Computed values

GGA-PBEsol predicts that scheelite lutetium niobate (space group #88) has a min. optical phonon freq. at Γ (imag. as negative) of 99.81 cm-1, an average high-frequency dielectric constant of 5.043, a directionally averaged long-wavelength refractive index of 2.246 and an extraordinary minus ordinary refractive index of -0.079.
GGA-PBEsol predicts that 15R-zinc(II) sulfide (-4.5% [1-100] uniaxial strain, lateral dimensions fixed) (remark: without LO-TO splitting) has a maximum zone-center phonon frequency (no LO-TO splitting) of 357 cm-1. In the lab, unstrained ZnS (F-43m) shows a highest zone-centre phonon of 277 cm⁻¹ (Raman scattering at room temperature).
GGA-PBEsol predicts that HgCu2GeS2Te2 (space group #5) (biaxial ε_∥ = +1%, (010) plane) (remark: without LO-TO splitting) has a maximum zone-center phonon frequency (no LO-TO splitting) of 325 cm-1.
HSEsol predicts that 2H-tantalum(IV) sulfide (space group #194) has an electronic DOS in a window of about ±0.2 eV centered on the Fermi energy of 0.626 states/eV per atom.
r2SCAN+D3(BJ) predicts that PtCl3I (space group #12) has a volume per atom of 25.1 A^3/atom.
HSE gives AuTa (space group #67) (pressure: 20 GPa) (remark: without LO-TO splitting) a maximum zone-center phonon frequency (no LO-TO splitting) of 218 cm-1.
vdW-DF3-opt2 predicts that Ga2Te2Se (space group I41md) has a formation enthalpy of -0.28 eV per atom.
HSE predicts that C15 V2Ta (biaxial ε_∥ = +0.8%, (111) plane) (remark: without LO-TO splitting) has a maximum zone-center phonon frequency (no LO-TO splitting) of 325 cm-1.
HSE gives MgGa2O4 (space group Cmcm) (on the lattice of MgAl2O4) a calculated minimum direct energy gap of 5.962 eV.
BEEF-vdW gives CsRbAu2F8 (space group Imm2) (remark: doubtful: the cell and its end members may not have kept one structure) an energy relative to the composition-weighted average of CsAuF4 and RbAuF4 in their Immm forms of 3.049 meV/atom.
GGA-PBEsol gives FeMn3B2 (space group Fmm2) a volume per atom of 8.4 A^3/atom.
r2SCAN+rVV10 gives SnAuHf4N2 (space group #187) an electronic DOS in a window of about ±0.2 eV centered on the Fermi energy of 0.342 states/eV per atom.